First-principles data

Measurements on YAlO3 (P63/mmc) find a volume of 12.34 Å³/atom (diffraction). We ran SevenNet-0 (machine-learned potential) on YAlO3 (Imma) and found that its mean atomic volume is 10.4 A^3/atom.
When In0.5Ga0.5As (alloy, F-43m) is measured, the band gap is 0.81 eV. When CuPt-ordered In0.5Ga0.5As (R3m, #160) is calculated with HSEsol, the calculated minimum vertical band gap is 0.390 eV.
When SnSi7C8 (Cm) (+3% shear strain between [001] and [010]) is calculated with r2SCAN, the average nearest-neighbor distance is 1.889 angstrom, the shortest center-to-vertex distance in the Sn coordination polyhedron is 2.056 angstrom and the longest Sn bond length in the first coordination shell is 2.134 angstrom.
We ran r2SCAN on AlCuTi2 (Cmmm, #65) and found that its longest Cu bond length in the first coordination shell is 2.894 angstrom.
In the lab, SiSe2 (phase not stated) shows a band gap of 2.4 eV. We ran PBEsol+D3(BJ) on SiSe2 (P-3m1, #164) and found that its calculated band gap Eg is 0.35 eV.
When Ca2TiSnO6 (Pmm2) (at 16 GPa) is calculated with PET-OMAD-S (machine-learned potential), the mean atomic volume is 11.3 A^3/atom.
When MoWSe3Te (P3m1, #156) is calculated with SCAN (remark: doubtful: it includes the strain energy of another functional's geometry), the enthalpy of formation is -0.45 eV per atom.
We ran GLLB-SC on ordered Cd0.5Zn0.5S (P-4m2, #115) and found that its conduction-band effective mass is 0.19 mₑ.
In the lab, Nb2O2F3 (C2/c) shows a volume of 12.79 Å³/atom (296 K, diffraction). When Nb2O2F3 (C2/c, #15) is calculated with PBEsol, the mean atomic volume is 12.8 A^3/atom.
When Eu3Y2Bi3 (P63/mcm) is calculated with PBE+U, the enthalpy of formation is -0.77 eV per atom.
We ran PBE+D3(BJ) on rock-salt HgTe (remark: doubtful: it includes the strain energy of another functional's geometry) and found that its relative energy E_rel (reference: P3221 structure) is 25.77 meV/atom.
When ordered NiGe0.25Si0.75 (R3, #146) (+3.6% shear deformation between [11-20] and [0001]) is calculated with PBEsol, the density of electronic states g(E) within roughly 0.2 eV on either side of the Fermi level is 0.344 states/eV per atom, the strain-induced change in total energy is 1.672 meV/atom and the τ_shear is 1.183 GPa.
We ran PET-OMat-S (machine-learned potential) on VMnAl2B2 (Amm2) and found that its lowest optical phonon frequency at Γ (imaginary shown as negative) is 217.9 cm-1.
We ran r2SCAN on Ga3La (Pm-3m, #221) (remark: without LO-TO splitting) and found that its maximum zone-center phonon frequency (no LO-TO splitting) is 166 cm-1.
When WMoO6 (P4mm) is calculated with PBE, the a-axis length is 5.331 angstrom, the unit-cell edge length c is 4.066 angstrom, the D_calc is 5.401 g cm⁻³, the average nearest-neighbor distance is 1.821 angstrom, the shortest center-to-vertex distance in the O coordination polyhedron is 1.714 angstrom and the longest O bond length in the first coordination shell is 1.913 angstrom.
We ran vdW-DF-cx on SnBaSe2Te (R3m, #160) and found that its calculated band gap Eg is 0.00 eV.
When Ti2TaZrSi4 (Pmm2, #25) is calculated with PBEsol, the a-axis length is 3.647 angstrom, the length of lattice vector b is 7.472 angstrom, the unit-cell edge length c is 4.544 angstrom, the D_calc is 6.440 g cm⁻³, the average nearest-neighbor distance is 2.588 angstrom and the shortest center-to-vertex distance in the Ta coordination polyhedron is 2.656 angstrom.
When Cd3MgS2Se2 (Cm, #8) (-3% (001) biaxial strain) is calculated with r2SCAN, the conduction-band effective mass is 0.16 mₑ.
We ran optB88-vdW on ordered Sn0.5Si0.5O2 (I-4, #82) (remark: doubtful) and found that its hole conductivity effective mass (directional harmonic mean) is 5.438 mₑ.
Experiment gives InN (P63mc) a volume of 15.39 Å³/atom (diffraction). We ran PBEsol on InN (F-43m, #216) and found that its mean atomic volume is 15.5 A^3/atom.
When unstrained ZrO2 (P42/nmc) is measured, the volume is 11.16 Å³/atom (diffraction). We ran rigid-ion Morse (force field) on ZrO2 (P42/nmc, #137) (-1.2% (001) biaxial strain) (remark: doubtful) and found that its mean atomic volume is 10.8 A^3/atom.
When ordered Sn0.6Ge0.4 (P4/mbm, #127) (+1% strain applied along the [110] axis) is calculated with LDA, the mean atomic volume is 23.0 A^3/atom.
When Pt2ZnCoO4 (P2/m) is calculated with PBEsol, the a-axis length is 5.018 angstrom, the length of lattice vector b is 2.827 angstrom, the unit-cell edge length c is 6.237 angstrom, the D_calc is 11.29 g cm⁻³, the average nearest-neighbor distance is 1.917 angstrom and the lattice parameter β (conventional cell) is 105.9 degrees.
When KLaZrNbO6 (F-43m) (at 10 GPa) is calculated with PBEsol, the a-axis length is 7.993 angstrom, the D_calc is 5.960 g cm⁻³, the average nearest-neighbor distance is 2.141 angstrom, the shortest center-to-vertex distance in the La coordination polyhedron is 2.826 angstrom, the longest La bond length in the first coordination shell is 2.826 angstrom and the volumetric strain is -4.795 %.